Simulation summary

- orthorhombic BeCdSe2 (1 0 0) (space group Pmn21), 11.7 Å thick: DFT (LDA) IP 6.0 eV
- orthorhombic Al2GaN4Sc (space group Cmmm), neutral vacancy on the scandium sublattice, 32 atoms per supercell, pure elements as reference: DFT-PBEsol (remark: doubtful) energy of formation 8.3 eV
- rhombohedral CdSSeZn (space group R3m): B3LYP computed largest Eg near the Fermi energy 1.848 eV, computed occupied-unoccupied gap 1.848 eV [expt.: Cd0.5Zn0.5S0.5Se0.5 (wurtzite, P63mc): band gap = 2.43 eV (film, 300 K, optical transmission)]
- Hf2Zr2S3O3 (space group Cm): DFT-r2SCAN (remark: doubtful: the cell and its end members may not have kept one structure) formation energy referenced to the C2/m phases of HfZrS3 and HfZrO3 60.27 meV per atom
- tetragonal CaPt2SiZn (space group P4/nmm), neutral vacancy on the platinum sublattice (5-fold site), 30 atoms per supercell, pure elements as reference: DFT-HSE06 (remark: doubtful: it includes the strain energy of another functional's geometry) energy of formation 2.5 eV
- trigonal HfSSe3Sn (space group P3m1), neutral sulfur antisite on the selenium site (site 1 of 6), 36 atoms per supercell, pure elements as reference: r²SCAN+D3(BJ) energy of formation -0.2 eV
- Ba8Bi5Se (space group I-4): N12 near-Fermi-level density of states (DOS, window half-width ≈ 0.4 eV) 0.671 states/eV per atom
- CsCuS (space group Cmcm): optPBE-vdW (remark: doubtful: it includes the strain energy of another functional's geometry) ΔHf -0.9 eV/atom
- triclinic CdCu4Ge2S4Te4Zn (space group P1): PBEsol+D3(BJ) ΔHf -0.3 eV/atom
- SrCa3Ag4 (space group Pmm2), Zn substituting for Ag (next to 2 Ag, 6 Ca and 1 Sr), 1 in 16: DFT-PBEsol near-Fermi-level density of states (DOS, window half-width ≈ 0.4 eV) 0.569 states/eV per atom
- hexagonal CrN2 (space group P63/mmc), chromium-site vanadium, 1 out of 18: DFT-r2SCAN cell parameter a 2.718 Å, unit cell dimension c 7.330 Å, average distance from the dopant site to its 6 nearest neighbors 1.970 Å, change in cell volume per atom 0.442 %
- orthorhombic Mg2RhSr (0 0 1) (space group Cmcm), 12.0 Å thick: DFT-r2SCAN workfunction 3.3 eV
- VFeNiZn3 (space group I4/mmm): DFT-PBEsol (remark: doubtful) ΔHf 0.0 eV/atom
- MgCd2Hf3N6 (space group P31m): DFT-HSE06 hole conductivity effective mass (directional harmonic mean) 0.451 m0, formation energy referenced to the P3m1 phases of MgHfN2 and CdHfN2 0.027 meV per atom
- triclinic CsH3O6P2 (space group P-1): DFT-r2SCAN computed largest Eg near the Fermi energy 6.368 eV, computed occupied-unoccupied gap 6.368 eV
- monoclinic Bi2Sb4Se3Te6 (space group Cm), two-dimensional crystal, layer count 2: HSE06+D3(BJ) computed energy band gap 0.8 eV
- Hf6PdRhCo2Cu2Al6 (space group P-6): DFT-PBEsol cell volume per atom 16 Å³/atom
- CaTiIrGa (space group F-43m): DFT-PBEsol Voigt–Reuss–Hill shear modulus 51.65 GPa, Hill Young's modulus EH 137.3 GPa, C11 188.2 GPa, C12 107.5 GPa, C44 60.92 GPa, Hill-averaged Poisson ratio 0.330
- LiErS2 (space group R-3m): DFT-PBEsol net spin moment 0.7 μB per atom
- rhombohedral ClRb (space group R3m), rubidium-site barium (site 1 of 2), 1 out of 14: DFT-PBEsol (remark: doubtful) substitutional energy 0.7 eV
- hexagonal Mg15Sc (space group P-6m2): DFT-r2SCAN cell parameter a 6.413 Å, unit cell dimension c 10.22 Å
- tetragonal BiCa2Pd9 (space group P4/mmm), neutral vacancy on the palladium sublattice (site 3 of 4), 24 atoms per supercell, pure elements as reference: DFT-PBEsol energy of formation 1.3 eV
- orthorhombic BaO3Si, silicon-site tin, 1 out of 8: DFT-PBEsol substitutional energy 5.0 eV
- trigonal Ag3Co4Ir (11-20) (space group P3m1), 6.7 Å thick: DFT-r2SCAN near-Fermi-level density of states (DOS, window half-width ≈ 0.2 eV) 0.573 states/eV per atom, spin polarisation near the Fermi level -46.29 %, highest spin moment of any atom 2.201 μB